Simulation summary

We ran r²SCAN on PtIrGeSi [Pmn21] (remark: doubtful: it includes the strain energy of another functional's geometry) and found that its E_f is -0.61 eV/atom. We ran MACE-MPA-0 (machine-learned potential) on RuPt2NiSi4 [Pm] and found that its E_f is -0.63 eV/atom. When PtCoSi4 [I41/amd, No. 141] is calculated with PBEsol, the E_f is -0.57 eV/atom. We ran MS2 on TiZrSiGe [Pm, No. 6] (remark: doubtful: it includes the strain energy of another functional's geometry) and found that its E_f is -0.53 eV/atom. We ran SCAN on Sn2SiGe3 [Cm] (remark: doubtful: it includes the strain energy of another functional's geometry) and found that its E_f is 0.07 eV/atom. We ran PBEsol on HfSiO4 [F-43m] (remark: doubtful: it includes the strain energy of another functional's geometry) and found that its E_f is -2.98 eV/atom. As measured, HfSiO4 (I41/amd) has a formation enthalpy of -2050 kJ/mol (powder, 298 K, drop solution calorimetry). We ran MACE-MPA-0 (machine-learned potential) on W3Ta2N5 [Cm, No. 8] and found that its E_f is -0.57 eV/atom. We ran r²SCAN on YAlO3 [P3m1, No. 156] and found that its E_f is -3.32 eV/atom. Experimentally, YAlO3 (perovskite, Pnma) has a formation enthalpy of -1813.4 kJ/mol (298 K). When alpha-CdSO4 is calculated with PBE, the E_f is -1.36 eV/atom. In the lab, it shows a formation enthalpy of -933.2 kJ/mol (powder, standard thermochemical table). We ran PET-MAD-S 1.6 (machine-learned potential) on cubic perovskite PbRbI3 and found that its E_f is -1.24 eV/atom. When Zn2Cd5SSe6 [R3m, No. 160] is calculated with r²SCAN+D4 (remark: doubtful: it includes the strain energy of another functional's geometry), the E_f is -0.75 eV/atom. We ran PBE on Ru2Mo2CN3 [P3m1, No. 156] and found that its E_f is 0.23 eV/atom. We ran PBEsol on Mg3SSe2 [P3m1] and found that its E_f is -1.27 eV/atom. We ran PBEsol on SnZnO3 [Cm, No. 8] (remark: doubtful: it includes the strain energy of another functional's geometry) and found that its E_f is -1.29 eV/atom. When HfCu3TlSe4 [P-43m, No. 215] is calculated with PBE (remark: doubtful: it includes the strain energy of another functional's geometry), the E_f is -0.44 eV/atom. When MgZnO2 [P3m1] is calculated with MACE-MPA-0 (machine-learned potential), the E_f is -2.17 eV/atom. We ran PET-OMat-S (machine-learned potential) on CoNiB2 [Pmn21, No. 31] and found that its E_f is -0.31 eV/atom. We ran rev-vdW-DF2 on ZnSn2GeO4 [Cm] and found that its E_f is -1.34 eV/atom. When TiHf2O6 [I4/mmm, No. 139] is calculated with PBE (remark: doubtful: it includes the strain energy of another functional's geometry), the E_f is -3.32 eV/atom. When HfSi5N8 [I-4] is calculated with PBE (remark: doubtful: it includes the strain energy of another functional's geometry), the E_f is -1.04 eV/atom. We ran PBE on Ga3PAsSb [P3m1, No. 156] and found that its E_f is -0.26 eV/atom. We ran PBE on InSc2N3 [C2/m, No. 12] and found that its E_f is -1.14 eV/atom. We ran RPBE on CsCNTe [Pnma, No. 62] (remark: doubtful: it includes the strain energy of another functional's geometry) and found that its E_f is -0.23 eV/atom. When LiYSeTe [P3m1] is calculated with PBEsol, the E_f is -1.54 eV/atom.